Simulation summary

Within r2SCAN+rVV10, Th3Pt3As4 [I-43d] is found to have a volume of 22 Å³/atom.

Within PBE, antiperovskite La3InN is found to have a volume of 27 Å³/atom. Measurements on it find a volume of 26.96 Å³/atom (diffraction).

Within r2SCAN+rVV10, tetragonal PbTiO3 [P4mm] is found to have a volume of 13 Å³/atom. Experiment gives PbTiO3 (P4mm) a volume of 12.63 Å³/atom (diffraction).

Within r2SCAN+rVV10, SrYbSi2P4 [C2] is found to have a volume of 22 Å³/atom.

Na2Be2O3 [I2_13] was studied in HSE06, where its volume equals 12 Å³/atom.

Within r2SCAN+rVV10, PbBiO2Br [Cmcm] is found to have a volume of 20 Å³/atom.

Within r2SCAN+U, lepidocrocite (FeO(OH)) [Cmc2_1] is found to have a volume of 9 Å³/atom. Experimentally, FeO(OH) (Cmc21) has a volume of 9.31 Å³/atom (diffraction).

SbSe7I [P-1] was studied in r2SCAN+D4, where its volume equals 31 Å³/atom.

Li2AlB [F-43m] was studied in r2SCAN, where its volume equals 11 Å³/atom.

Within PBE, Sr2HgSn [Fm-3m] is found to have a volume of 33 Å³/atom.

Within r2SCAN, LiHfSe2 [P3m1] is found to have a volume of 22 Å³/atom.

Lu2MoO6 [I4_1/acd] was studied in r2SCAN, where its volume equals 12 Å³/atom.

KPt2B2 [Fddd] was studied in PBE, where its volume equals 16 Å³/atom.

PbAuF8 [P-1] was studied in r2SCAN, where its volume equals 15 Å³/atom.

Within r2SCAN+rVV10, AgBI4 [P-42c] is found to have a volume of 36 Å³/atom.

Ta3WB3 [Cmcm] was studied in PBE, where its volume equals 12 Å³/atom.

K2CuMnF6 [Cmmm] was studied in r2SCAN+U, where its volume equals 14 Å³/atom.

Within r2SCAN, LuY2Ge2 [P4/mbm] is found to have a volume of 24 Å³/atom.

Ca2MgMoO6 [P2_1/c] was studied in r2SCANh, where its volume equals 11 Å³/atom.

IrSe2Br [P2_1/c] was studied in r2SCAN+D4, where its volume equals 22 Å³/atom.

BaSr4O5 [I4/m] was studied in HSEsol, where its volume equals 17 Å³/atom.

Cs2SrF4 [I4/mmm] was studied in r2SCAN, where its volume equals 24 Å³/atom.

Within r2SCAN+rVV10, RbCuTe4 [P2_12_12_1] is found to have a volume of 33 Å³/atom.

Within r2SCAN, half-Heusler HfIrSb [F-43m] is found to have a volume of 21 Å³/atom.